DFT results

Formula & Symmetry & System & Functional & Remark & Result & expt. \\
\hline
Zn2ZrN2 & P-3m1 & - & PET-OMAD-S (machine-learned potential) & doubtful: the cell is unstable against strain in DFT & C$_{11}$ 300.8 GPa; C$_{12}$ 96.63 GPa; C$_{13}$ 51.70 GPa; C$_{33}$ 326.0 GPa; C$_{44}$ -133.1 GPa & - \\
CsRbGeBr$_4$ & I4mm & (110)-plane biaxial strain: -2% & r²SCAN & - & lattice strain Δd/d$_0$ of the (110) planes 1.712 % & - \\
InGa$_5$BP$_7$ & R3m & fixed InGa$_5$BAs$_7$ cell & PBEsol & - & lowest zone-centre optic mode frequency (negative when imaginary) 41.50 cm^-1 & - \\
ordered In$_{0.75}$Al$_{0.25}$P & I$\bar{4}$2m & - & DD-RSH-CAM & - & theoretical direct band gap 1.955 eV & In0.75Al0.25P (alloy, P63mc): band gap 2.05 eV (nanostructure, 300 K, cathodoluminescence) \\